Computed values

At the BLYP+D3(BJ) level, orthorhombic CdZnTe$_{2}$ (Pna2$_{1}$) shows a computed band gap of 0.9 eV.

At the HISS level, CuAl2-type AgIn$_{2}$ (uniaxial strain ∥ [001]: +1.5%) shows a computed band gap of 0.0 eV. When unstrained AgIn2 (C16, I4/mcm) is measured, the band gap is 0 eV (a metal, no gap).

At the evGW0@r2SCAN level, Cu2CdGeS3Te (Cm) shows a computed band gap of 0.8 eV.

According to WC, orthorhombic Pb$_{2}$SnNb$_{3}$O$_{9}$ (Cmmm) has a computed band gap of 0.0 eV.

At the DFT-r2SCAN level, Ti2Cu2Co2ZnAl (P-4m2) (on the lattice of Ti2Ir2Co2ZnAl) shows a computed band gap of 0.0 eV.

At the DFT-r2SCAN level, tetragonal niobium diselenide (NbSe$_{2}$) (P4$_{2}$/mnm) shows a computed band gap of 0.0 eV. When NbSe2 (P63/mmc) is measured, the band gap is 0 eV (a metal, no gap).

At the HISS level, hexagonal palladium silicide (Pd$_{2}$Si) (P-62m) shows a computed band gap of 0.0 eV. Experiment gives it a band gap of 0 eV (a metal, no gap).

According to r2SCANh, RbY2TlSe4 (P-6m2) (-1% biaxial strain in the (11-20) plane) has a computed band gap of 2.5 eV.

According to DFT-HSE06, Ag2Ga2Se3S (Fmm2) has a computed band gap of 1.1 eV.

At the TASK level, monoclinic Hf$_{4}$ZrTiN$_{4}$O$_{6}$ (Cm) shows a computed band gap of 2.9 eV.

At the HSEsol level, tetragonal FeRuPt$_{4}$Ni$_{4}$ (P4mm) shows a computed band gap of 0.0 eV.

At the TASK level, BaLaS2F (P4/nmm) shows a computed band gap of 1.6 eV.

According to DFT-HSE06, zinc-blende ZnSe (F-43m) has a computed band gap of 2.3 eV. As measured, ZnSe (F-43m) has a band gap of 2.58 eV (298 K).

According to LDA (VWN), rhombohedral BaAl$_{2}$TiO$_{6}$ (R-3) (using the BaAl$_{2}$HfO$_{6}$ cell parameters) has a computed band gap of 3.0 eV.

At the DFT-PBEsol level, tetragonal ZrSiS$_{4}$ (I4$_{1}$/amd) (under 2 GPa) shows a computed band gap of 1.5 eV.

At the vdW-DF-cx level, tetragonal Sr$_{2}$TeSe$_{2}$ (I4/mmm) (under 1 GPa) shows a computed band gap of 0.6 eV.

At the Hartree-Fock level, hexagonal CdZnSSe (P6$_{3}$mc) (using the MgZnSSe cell parameters) shows a computed band gap of 9.0 eV. Measurements on Cd0.5Zn0.5S0.5Se0.5 (wurtzite, P63mc) find a band gap of 2.45 eV (film, 300 K, optical transmission).

According to DFT-r2SCAN, ZrKCl3 (P63/mmc) (fixed KTiCl3 cell) has a computed band gap of 0.0 eV.

At the HSE12s level, tetragonal HfFePd$_{6}$ (P4/mmm) shows a computed band gap of 0.0 eV.

At the mBJ level, orthorhombic MgZn$_{4}$Se$_{4}$Te (Imm2) ((001) in-plane biaxial strain of -3.6%) shows a computed band gap of 2.3 eV.

According to HSE12s, orthorhombic Ta$_{5}$In$_{3}$ (Cmmm) (using the Zr$_{5}$In$_{3}$ cell parameters) has a computed band gap of 0.0 eV.

According to DFT-HSE06, monoclinic CsVS$_{2}$O$_{8}$ (C2/m) has a computed band gap of 2.8 eV.

According to DD-RSH-CAM, SrReF6 (R-3m) (on the lattice of BaReF6) has a computed band gap of 8.1 eV.

According to DFT-r2SCAN, rhombohedral Zn$_{3}$Al$_{2}$S$_{5}$Se (R3) (+3% biaxial strain in (0001), no Poisson relaxation) has a computed band gap of 2.6 eV.

At the DFT (LDA) level, orthorhombic BaSrRu$_{2}$O$_{6}$ (Imm2) (uniaxial strain ∥ [001]: +1.5%) shows a computed band gap of 0.0 eV.

At the TM level, orthorhombic PtSiGe (Imma) shows a computed band gap of 0.0 eV.

According to PBEsol+SOC, trigonal Ce$_{2}$AgAuSi$_{2}$ (P3m1) (uniaxial strain ∥ [1-100]: -4.5%) has a computed band gap of 0.0 eV.

At the HSE12s level, zinc-blende indium antimonide shows a computed band gap of 0.4 eV. Experiment gives InSb (F-43m) a band gap of 0.17 eV (ZnS type, 298 K).

According to GW (G₀W₀@HSE06), tetragonal Na$_{2}$La$_{2}$BiCl$_{5}$ (I4/mmm) has a computed band gap of 0.8 eV.

At the r2SCANh level, monoclinic Zr$_{2}$TiPtS$_{8}$ (P2/m) (uniaxial ε_[010] = +3.6%, ε$_{⊥}$ = 0) shows a computed band gap of 1.1 eV.

At the M06-SX level, orthorhombic Cd$_{2}$GeSe$_{4}$ (Fmm2) shows a computed band gap of 2.5 eV.

At the DD-RSH-CAM level, rhombohedral Ba$_{2}$SBr$_{2}$ (R-3m) (using the Pb$_{2}$SBr$_{2}$ cell parameters) shows a computed band gap of 4.7 eV.